DFT results

With DFT (r2SCAN), we obtain for La2YSc3O9 (P4/mmm) a ΔE_f of -3.56 eV/atom. With DFT (PBE), we obtain for a sheet of gallium telluride an electron affinity χ of 3.92 eV. Calculations on ordered MoS0.5Se1.5 (P-3m1) with GFN1-xTB (tight binding) (remark: doubtful: it relaxed to a cell whose proportions differ from the given one's by over 8%) yield a mean atomic volume of 19.7 Å^3/atom. Calculations on orthorhombic nickel germanide (under biaxial strain of -1% in the (010) plane) with DFT (LDA) yield a theoretical band gap E_g of 0.00 eV. Calculations on Fe4Ni (Fmmm) (-1.5% biaxial strain in the (001) plane, other dimensions held) with PET-OMat-S (machine-learned potential) yield an energy relative to the unstrained structure of 5.793 meV atom⁻¹ and a direction-averaged in-plane stress σ_ip (positive for tension) of -5.514 GPa. Calculations on LuPd2 (I4/mmm) (in the LuAg2 lattice) with DFT (PBE) yield a density of states within about 0.2 eV of the Fermi energy of 0.598 states/eV per atom, a direction-averaged Drude plasma frequency of 4.341 eV, an in-plane Drude plasma frequency of 4.136 eV, a c-axis Drude plasma frequency of 4.724 eV, a ⟨ρλ⟩ (orientational average) of 13.57 10⁻¹⁶ Ω m² and a ρ_0λ within the basal plane of 15.06 10⁻¹⁶ Ω m². With DFT (r2SCAN), we obtain for Zr3Cu (Pm-3m) (-1% uniaxial strain along [111]) a mean atomic volume of 19.9 Å^3/atom. Calculations on MoPb2 (P6222) with AM05 yield a mean atomic volume of 21.4 Å^3/atom. Calculations on WCr2Si6 (C222) (under biaxial strain of +2% in the (001) plane) with MACE-MPA-0+D3(BJ) (machine-learned potential) yield an energy relative to the unstrained structure of 13.54 meV atom⁻¹ and a direction-averaged in-plane stress σ_ip (positive for tension) of 8.541 GPa. With DFT (r2SCAN), we obtain for ThCr2Si2-type LaCo2P2 (spin polarization neglected) a density of states within about 0.4 eV of the Fermi energy of 0.738 states/eV per atom. When unstrained Ni (Fm-3m) is measured, the ordered moment is 0.6 μB (for Ni, reduced to saturation at 0 K). Calculations on γ-nickel (+1.6% strain applied along the [001] axis) with SCAN yield a density of states within about 0.2 eV of the Fermi energy of 1.186 states/eV per atom, an average Fermi velocity of 3.620 10⁵ m/s, a spin polarization P close to the Fermi level of -76.24 %, a largest single-site spin moment (m_max) of 0.765 Bohr magnetons, an energy relative to the unstrained structure of 1.003 meV atom⁻¹ and a σ (uniaxial, tension positive) of 2.835 GPa. Measurements on unstrained ZnSnO3 (R-3) find a band gap of 3.7 eV (powder, optical absorption). With DFT (PBEsol), we obtain for ilmenite-type zinc metastannate (under biaxial strain of +2% in the (0001) plane) a theoretical band gap E_g of 1.18 eV.